First-principles data

Compound & Space group & Case & Functional & Remark & Result & measured \\
\hline
VFeO$_4$ & Cmmm & - & PBEsol & - & net magnetic moment 0.26 μB/atom & - \\
alpha-Si3N4 & P31c & - & PBE0 & - & theoretical band gap 6.82 eV & optical gap 5.6 eV (powder, diffuse reflectance edge) \\
W2Se3S & Cm & +0.8% biaxial strain in the (001) plane & HSE06@PBE & - & theoretical smallest direct gap 1.900 eV & - \\
Li2TiO3 & Immm & +3.38% shear strain between [001] and [100] & PET-MAD-S 1.6 (machine-learned potential) & - & energy relative to the unstrained cell 0.701 meV/atom; shear stress 0.831 GPa & - \\
W3GeSi5 & Fmm2 & at 2.5 GPa & PBEsol & doubtful & density of states within about 0.2 eV of the Fermi level 0.094 states/eV per atom & - \\
TiZn & Pm-3m & at 9 GPa & PBE & without LO-TO splitting & highest zone-center phonon frequency 252 cm-1 & - \\
LuSiGeNbO$_8$ & I$\bar{4}$m2 & - & r2SCAN & - & formation energy -2.85 eV/atom & - \\
BaSrZrSnO6 & P4/nmm & - & SevenNet-0+D3(BJ) (machine-learned potential) & - & volume 14.4 Å³/atom & - \\
Sb$_2$Se$_3$ & Pnma & +1.5% biaxial strain in the (100) plane, other dimensions held & PBE+D3(BJ) & - & energy relative to the unstrained cell 3.340 meV/atom; mean in-plane stress, positive in tension 1.351 GPa & - \\
NiBa$_2$B$_6$O$_{12}$ & R$\bar{3}$ & - & PBE+U & - & net magnetic moment 0.10 μB/atom & - \\
SbVSe2Te2 & P2/m & +2% biaxial strain in the (100) plane & PBEsol & - & volume 26.0 Å³/atom & - \\
AuGa$_3$In$_2$Sb$_6$ & P3m1 & - & LDA & - & volume 29.4 Å³/atom & - \\
ordered Cd$_{0.25}$Zn$_{0.75}$O & Amm2 & +4.5% biaxial strain in the (001) plane, other dimensions held & SevenNet-l3i5+D3(BJ) (machine-learned potential) & - & energy relative to the unstrained cell 39.79 meV/atom; mean in-plane stress, positive in tension 9.788 GPa & - \\
PtPd & P4/mmm & on the lattice of PdNi & PBEsol & without LO-TO splitting & highest zone-center phonon frequency 313 cm-1 & - \\
NdOBr & Cmme & +1.5% uniaxial strain along [100] & PBEsol & - & net magnetic moment 0.00 μB/atom & - \\
polarite (PdBi) & - & -0.5% biaxial strain in the (001) plane & PBE & - & density of states within about 0.4 eV of the Fermi level 0.469 states/eV per atom; mean in-plane stress, positive in tension -0.513 GPa & - \\
Ni$_7$Gd$_3$B$_2$ & P6$_3$/mmc & - & PBE+U & - & formation energy -0.44 eV/atom & - \\
W$_6$C$_5$ & C2/m & - & rSCAN & - & density of states within about 0.4 eV of the Fermi level 0.321 states/eV per atom & - \\
NbWMoSi6 & Fmm2 & - & PBEsol & - & formation energy -0.54 eV/atom & - \\
Cu$_3$PS$_2$Se$_2$ & C2 & +4.5% shear strain between [100] and [010] & PBEsol & - & energy relative to the unstrained cell 5.340 meV/atom; shear stress 2.067 GPa & - \\
Cr2VO5 & Cmcm & - & PBE+U & - & net magnetic moment 0.88 μB/atom & - \\
NaSbO3 & P4/mbm & - & PBEsol & - & energy relative to the Pnma structure 30.11 meV/atom & - \\
Y3Sc3FeSb2 & Amm2 & -1% uniaxial strain along [010] & PET-OMat-S (machine-learned potential) & - & volume 24.4 Å³/atom & - \\
SbTaF$_8$ & Cmmm & - & HSE06@PBE & - & theoretical smallest direct gap 4.130 eV & - \\